DFT results

Na2In2GeS6 (space group Cc), -1.6% uniaxial strain along [001] by HSE06@PBE => computed minimum direct band gap 3.315 eV [experimental value: unstrained Na2In2GeS6 (Cc): band gap = 3.17 eV (powder, 298 K, UV-vis diffuse reflectance)]
monoclinic CSi₂N₄ (space group P2₁/m, No. 11), uniaxially strained by +2% along [010] by HSE06@PBE => computed minimum direct band gap 3.616 eV
4H-SiC (space group P6₃mc, No. 186), uniaxially strained by +1% along [112̄0] by MACE-MPA-0 (machine-learned potential) => mean atomic volume 10.6 Å³/atom [experimental value: unstrained SiC (51-layer polytype, R3m): volume = 10.34 Å³/atom (diffraction)]
NbMoS3Se, sheet, +1% biaxial strain in its plane by LDA => N(E) within ~0.2 eV of E_F 0.546 states/eV per atom